* BeS [P-3m1]: SCAN+rVV10 average volume per atom 15.7 Å^3/atom
* LuInS2 [R3m]: DFT-r2SCAN average volume per atom 24.7 Å^3/atom
* Sr2ZrTiO6 [C2/m], under biaxial strain of +1.6% in the (001) plane: DFT-r2SCAN average volume per atom 13.2 Å^3/atom
* B2 RuAl: rev-vdW-DF2 average volume per atom 13.5 Å^3/atom; vs measured: volume = 13.39 Å³/atom (diffraction)